Computed values

Calculations on CO₂ (#64) (at 0.5 GPa) with DFT (LDA) yield a modulus of rigidity (Hill average) of 7.86 GPa, a VRH Young's modulus of 20.80 GPa and a Poisson's ratio (Voigt–Reuss–Hill average) of 0.323. When CO2 (Pa-3) at ambient pressure is measured, the Poisson's ratio is 0.26 (80 K). When CO2 (solid, Pa-3) at ambient pressure is measured, the Young's modulus is 13.12 GPa (80 K). With PET-OMat-S (machine-learned potential), we obtain for ZrFe2Sb (P63/mmc) (remark: not the ground state) a modulus of rigidity (Hill average) of 56.79 GPa, a VRH Young's modulus of 148.0 GPa, a C11 of 214.6 GPa, a C12 of 86.17 GPa, a C13 of 80.15 GPa and a C33 of 203.5 GPa. With MACE-MPA-0 (machine-learned potential), we obtain for Nb₃Ir₂PdZnIn₂ (#38) a modulus of rigidity (Hill average) of 63.45 GPa, a VRH Young's modulus of 169.0 GPa, a Poisson's ratio (Voigt–Reuss–Hill average) of 0.332, a longitudinal wave velocity of the polycrystalline aggregate of 4.641 km s⁻¹, an aggregate shear-wave velocity VS of 2.330 km s⁻¹ and a θD from the mean sound velocity of 303.7 K. Calculations on Zn6S2SeTe3 (P3m1) with Stillinger-Weber (force field) yield a modulus of rigidity (Hill average) of 34.94 GPa, a VRH Young's modulus of 92.69 GPa, a C11 of 161.4 GPa, a C12 of 77.72 GPa, a C13 of 54.86 GPa and a C33 of 119.3 GPa. Calculations on MgZnLa₂Ge₂ (#71) with PET-MAD-S 1.6 (machine-learned potential) yield a modulus of rigidity (Hill average) of 32.13 GPa, a VRH Young's modulus of 79.82 GPa, a Poisson's ratio (Voigt–Reuss–Hill average) of 0.242, a longitudinal wave velocity of the polycrystalline aggregate of 4.003 km s⁻¹, an aggregate shear-wave velocity VS of 2.335 km s⁻¹ and a θD from the mean sound velocity of 267.0 K. With PET-OMat-S (machine-learned potential), we obtain for Sc₄Pt₂PdNi (#166) a modulus of rigidity (Hill average) of 37.21 GPa, a VRH Young's modulus of 101.4 GPa, a C11 of 181.2 GPa, a C12 of 98.52 GPa, a C13 of 87.66 GPa and a C33 of 190.2 GPa. With MACE-MPA-0 (machine-learned potential), we obtain for Pt4Pd4Ga (I4/mmm) a modulus of rigidity (Hill average) of 54.55 GPa, a VRH Young's modulus of 150.0 GPa, a C11 of 278.2 GPa, a C12 of 136.9 GPa, a C13 of 180.5 GPa and a C33 of 240.4 GPa. With PET-MAD-S 1.6 (machine-learned potential), we obtain for Ba2Pt2Pd2As3 (I-4m2) a modulus of rigidity (Hill average) of 34.84 GPa, a VRH Young's modulus of 92.66 GPa, a C11 of 136.8 GPa, a C12 of 59.06 GPa, a C13 of 69.49 GPa and a C33 of 149.4 GPa. With MACE-MPA-0 (machine-learned potential), we obtain for BaAl₂Ga₂O₇ (#176) (at 4.5 GPa) a modulus of rigidity (Hill average) of 70.46 GPa, a VRH Young's modulus of 184.0 GPa, a C11 of 243.7 GPa, a C12 of 127.6 GPa, a C13 of 92.49 GPa and a C33 of 310.6 GPa. Calculations on Sr₂ZrO₂Se₂ (#139) with SevenNet-0 (machine-learned potential) yield a modulus of rigidity (Hill average) of 32.62 GPa, a VRH Young's modulus of 84.04 GPa, a C11 of 163.6 GPa, a C12 of 71.00 GPa, a C13 of 23.85 GPa and a C33 of 83.31 GPa. With PET-OMAD-S (machine-learned potential), we obtain for Pb₃MgSe₄ (#166) a modulus of rigidity (Hill average) of 23.14 GPa, a VRH Young's modulus of 60.29 GPa, a C11 of 76.06 GPa, a C12 of 31.43 GPa, a C13 of 42.23 GPa and a C33 of 75.77 GPa. Calculations on Pb₃GeSe₄ (#139) with DFT-PBEsol yield a modulus of rigidity (Hill average) of 31.72 GPa, a VRH Young's modulus of 80.05 GPa, a C11 of 145.0 GPa, a C12 of 10.75 GPa, a C13 of 12.17 GPa and a C33 of 143.8 GPa. Calculations on Mn₂Fe₅Ni (#99) with MEAM (force field) yield a modulus of rigidity (Hill average) of 65.94 GPa, a VRH Young's modulus of 174.0 GPa, a C11 of 196.7 GPa, a C12 of 147.5 GPa, a C13 of 133.6 GPa and a C33 of 223.5 GPa. With EAM (force field), we obtain for Co₂NiCu (#11) a modulus of rigidity (Hill average) of 68.84 GPa, a VRH Young's modulus of 181.5 GPa, a Poisson's ratio (Voigt–Reuss–Hill average) of 0.318, a longitudinal wave velocity of the polycrystalline aggregate of 5.395 km s⁻¹, an aggregate shear-wave velocity VS of 2.785 km s⁻¹ and a θD from the mean sound velocity of 414.6 K. With PET-MAD-S 1.6+D3(BJ) (machine-learned potential), we obtain for C₆H₈Cl₄Hg₂N₂ (#2) a modulus of rigidity (Hill average) of 4.70 GPa, a VRH Young's modulus of 12.56 GPa and a Poisson's ratio (Voigt–Reuss–Hill average) of 0.337. With DFT-PBEsol, we obtain for Cs₂YbBrCl₃ (#63) a modulus of rigidity (Hill average) of 9.61 GPa, a VRH Young's modulus of 24.96 GPa, a highest phonon frequency at q = 0 for the cell used in the calculation of 280.9 cm-1, an energy relative to the Immm ordering of -32.02 meV atom⁻¹, a Poisson's ratio (Voigt–Reuss–Hill average) of 0.299 and a longitudinal wave velocity of the polycrystalline aggregate of 2.797 km s⁻¹. Calculations on Cd₄MgSTe₄ (#8) with PET-OMAD-S (machine-learned potential) yield a modulus of rigidity (Hill average) of 13.92 GPa, a VRH Young's modulus of 37.57 GPa, a Poisson's ratio (Voigt–Reuss–Hill average) of 0.349, a longitudinal wave velocity of the polycrystalline aggregate of 3.367 km s⁻¹, an aggregate shear-wave velocity VS of 1.620 km s⁻¹ and a θD from the mean sound velocity of 171.1 K. Calculations on LaLuCl₂Br₄ (#5) with SevenNet-l3i5+D3(BJ) (machine-learned potential) yield a modulus of rigidity (Hill average) of 4.26 GPa, a VRH Young's modulus of 11.24 GPa and a Poisson's ratio (Voigt–Reuss–Hill average) of 0.318. Calculations on CoMn₂NbO₆ (#1) with DFT-PBEsol yield a modulus of rigidity (Hill average) of 47.02 GPa, a VRH Young's modulus of 126.7 GPa, a maximum spin magnetic moment on a single atom of 3.606 μB, a Poisson's ratio (Voigt–Reuss–Hill average) of 0.347, a longitudinal wave velocity of the polycrystalline aggregate of 5.946 km s⁻¹ and an aggregate shear-wave velocity VS of 2.875 km s⁻¹. With SevenNet-l3i5 (machine-learned potential), we obtain for BaCa₃S₄ (#123) a modulus of rigidity (Hill average) of 27.31 GPa, a VRH Young's modulus of 69.00 GPa, a C11 of 81.61 GPa, a C12 of 39.05 GPa, a C13 of 23.31 GPa and a C33 of 103.2 GPa. Calculations on InN (#136) with MACE-MPA-0 (machine-learned potential) yield a modulus of rigidity (Hill average) of 45.25 GPa, a VRH Young's modulus of 119.4 GPa, a C11 of 155.8 GPa, a C12 of 77.88 GPa, a C13 of 81.99 GPa and a C33 of 205.5 GPa. Calculations on IrIn4 (Im-3m) (on the lattice of FeIn4) with PET-OMat-S (machine-learned potential) yield a modulus of rigidity (Hill average) of 41.01 GPa, a VRH Young's modulus of 108.3 GPa, a C11 of 148.6 GPa, a C12 of 75.97 GPa, a C44 of 44.49 GPa and a Poisson's ratio (Voigt–Reuss–Hill average) of 0.320. With EAM (force field), we obtain for Co₃Pd₂Pt₃ (#156) a modulus of rigidity (Hill average) of 58.97 GPa, a VRH Young's modulus of 162.4 GPa, a C11 of 333.7 GPa, a C12 of 209.9 GPa, a C13 of 159.7 GPa and a C33 of 277.9 GPa. Calculations on CsBe₄As₃ (#123) with DFT-PBEsol yield a modulus of rigidity (Hill average) of 36.28 GPa, a VRH Young's modulus of 87.47 GPa, a C11 of 132.9 GPa, a C12 of 7.23 GPa and a C13 of 24.08 GPa.